How well do first-principles methods describe K2BaMnV2O8 (P-3m1)?

Lattice constant c. Calculations give 7.372 Å with HSE06 and 7.353 Å with r²SCAN. Experiment gives 7.386 Å (293 K, diffraction).

Volume. Calculations give 14.84 Å³/atom with r2SCAN+U, 15.61 Å³/atom with MACE-MPA-0 (machine-learned potential), 14.76 Å³/atom with r²SCAN, 14.93 Å³/atom with HSE06, 14.42 Å³/atom with PBEsol and 15.64 Å³/atom with PET-OMat-S (machine-learned potential). In the lab it is 15.02 Å³/atom (293 K, diffraction).

Lattice constant a. Calculations give 5.721 Å with HSE06 and 5.691 Å with r²SCAN. Experiment gives 5.734 Å (293 K, diffraction).